First-principles data

Q: What does DFT-r2SCAN give for NiPtAu2Ag4 (Pm, monoclinic) ((001) biaxial strain, ε = -3%)?
A: The lattice constant a is 4.717 Å, the lattice constant b is 2.772 Å, the lattice constant c is 9.757 Å, the density is 14.29 g/cm³, the mean distance to the nearest neighbour is 2.728 Å and the shortest distance from Au to its first shell of neighbours is 2.724 Å.

Q: What does CAM-B3LYP give for Pt5PdS12 (C2/m, monoclinic) (uniaxial strain ∥ [100]: +0.8%)?
A: The computed band gap is 3.60 eV.

Experiment gives unstrained MgWO4 (P2/c) a band gap of 4.95 eV (77 K, excitation threshold of thermally stimulated luminescence).
Task: estimate the mBJ result for wolframite-type MgWO4 (P2/c) (+0.75% uniaxial strain along [100]).
Answer: computed band gap 4.37 eV

Task: estimate the DFT-HSE06 result for inverse trirutile WV2O6 (uniaxial strain ∥ [100]: -0.75%).
Answer: net magnetic moment 0.44 μB/atom

In experiments on PdTe (P63/mmc), the band gap is 0 eV (a metal, no gap).
Task: estimate the AM05 result for palladium monotelluride (P6_3mc, hexagonal).
Answer: computed band gap 0.00 eV

Q: What does DFT-r2SCAN give for La2Pt8NiPd (P6_3/mmc, hexagonal)?
A: The density of states within about 0.4 eV of the Fermi level is 0.694 states/eV per atom and the energy relative to the P-6m2 order is -0.164 meV/atom.

Task: estimate the DFT-HSE06 result for Ta12RhAuSb2 (Pmm2, orthorhombic) ((001) biaxial strain, ε = +1.6%).
Answer: density of states within about 0.4 eV of the Fermi level 0.588 states/eV per atom, energy relative to the unstrained cell 12.89 meV/atom and mean in-plane stress, positive in tension 6.979 GPa

Task: estimate the DFT-r2SCAN result for Sr3ZrTi2O9 (P-3m1, trigonal).
Answer: mean electron effective mass 0.63 m_e

Task: estimate the PBEsol+SOC result for Na4NpO5 (I4/m, tetragonal).
Answer: net magnetic moment 0.08 μB/atom

Q: What does DFT-PBE give for La3Pd2Ni2Zn4 (Immm)?
A: The volume is 20.0 Å³/atom.

Q: What does PBEsol+DMFT give for RhC6N6H3 (P-31m, trigonal)?
A: The largest lasting moment of a d shell in the paramagnet is 0.044 μB and the largest instantaneous moment of a d shell is 1.214 μB.

Q: What does SCAN give for ordered Sn0.5Ge0.5As2Te4 (C2/m, monoclinic) (remark: doubtful: it includes the strain energy of another functional's geometry)?
A: The formation energy is -0.02 eV/atom.

Task: estimate the DFT-r2SCAN result for In5N2As2Sb (R3m, rhombohedral) (uniaxial strain ∥ [0001]: +2%).
Answer: volume 24.3 Å³/atom

Task: estimate the rev-vdW-DF2 result for Ca2Al2Se5 (P-3m1, trigonal).
Answer: hole mass (harmonic mean over directions) 0.544 m_e, shear modulus (Hill average) 18.38 GPa, Young's modulus (Hill average) 47.06 GPa, elastic constant C11 75.08 GPa and elastic constant C12 29.66 GPa

Q: What does ωB97X give for Mo2VSe2Te4 (P3m1, trigonal) ((0001) biaxial strain, ε = +2%)?
A: The largest spin moment on one atom is 1.338 μB.

Q: What does TM give for BaCdPCl (R3m, rhombohedral)?
A: The computed smallest direct gap is 1.428 eV.